PBEsol run on trigonal MgCd2ZnS4 in P3m1, Cu incorporated on the Zn sublattice (Cu(Zn)), 1 out of 4 (remark: doubtful: the moment doesn't fit the electron count, so bands are partly filled on this k-mesh) finished: calculated maximum gap around the Fermi energy = 1.362 eV, calculated energy gap between occupied and unoccupied states = 0.000 eV
r²SCAN run on trigonal Cd3ZnS2Se2 in P3m1, neutral S vacancy defect (v(S)) (next to 1 Cd and 3 Zn), supercell size: 32 atoms finished: calculated maximum gap around the Fermi energy = 1.411 eV, calculated energy gap between occupied and unoccupied states = 1.411 eV
PBE run on monoclinic MgCd4STe4 in Cm, neutral Cd vacancy defect (v(Cd)) (site 4 of 4), supercell size: 30 atoms finished: calculated maximum gap around the Fermi energy = 0.864 eV, calculated energy gap between occupied and unoccupied states = 0.000 eV
HSE06 run on tetragonal MgMnTe2 in P-4m2, Ga incorporated on the Mg sublattice (Ga(Mg)), 1 out of 8 finished: calculated maximum gap around the Fermi energy = 1.473 eV, calculated energy gap between occupied and unoccupied states = 0.376 eV, highest spin magnetic moment among all atomic sites = 4.421 μ_B
PBE+D3(BJ) run on H2CdO2 in P-3m1, under +1% of biaxial strain in the (0001) plane (on the ordered crystal's own axes) finished: calculated maximum gap around the Fermi energy = 1.623 eV, calculated energy gap between occupied and unoccupied states = 1.623 eV [experiment: H2CdO2 (P-3m1): band gap 4.45 eV (nanostructure, 40 nm, optical absorption)]
HSE06 run on ScPb2NbO6 in Amm2, N substituting for O (next to 1 Nb, 1 Pb and 1 Sc), 16.7% N finished: calculated maximum gap around the Fermi energy = 1.628 eV, calculated energy gap between occupied and unoccupied states = 0.822 eV, net spin magnetization integrated over the cell = 1 μ_B, highest spin magnetic moment among all atomic sites = 0.557 μ_B [experiment: undoped ScPb2NbO6 (alloy, Pm-3m): band gap 3.2 eV (optical absorption edge)]
r²SCAN run on ScInN2 in Pmmn, Mg substituting for Sc, 25% Mg finished: calculated maximum gap around the Fermi energy = 2.582 eV, calculated energy gap between occupied and unoccupied states = 0.000 eV
PBE run on trigonal MgCdZnO3 in P3m1 finished: calculated maximum gap around the Fermi energy = 1.146 eV, calculated energy gap between occupied and unoccupied states = 1.146 eV
PBE run on tetragonal lithium cobalt phosphate in I-4 finished: calculated maximum gap around the Fermi energy = 1.319 eV, calculated energy gap between occupied and unoccupied states = 1.319 eV [experiment: LiCoPO4 (Pnma): optical gap 4.6 eV (powder, main absorption edge in diffuse reflectance)]
r²SCAN run on monoclinic InAl5N6 in Cm, neutral N vacancy defect (v(N)) (site 6 of 6), supercell size: 36 atoms finished: calculated maximum gap around the Fermi energy = 2.211 eV, calculated energy gap between occupied and unoccupied states = 0.049 eV
PBEsol run on monoclinic magnesium metavanadate in C2/m, neutral O vacancy defect (Va(O)) (2-fold site), supercell size: 27 atoms finished: calculated maximum gap around the Fermi energy = 1.879 eV, calculated energy gap between occupied and unoccupied states = 0.244 eV
SCAN run on trigonal ordered Ge0.625Si0.375 in P3m1 finished: calculated maximum gap around the Fermi energy = 0.335 eV, calculated energy gap between occupied and unoccupied states = 0.335 eV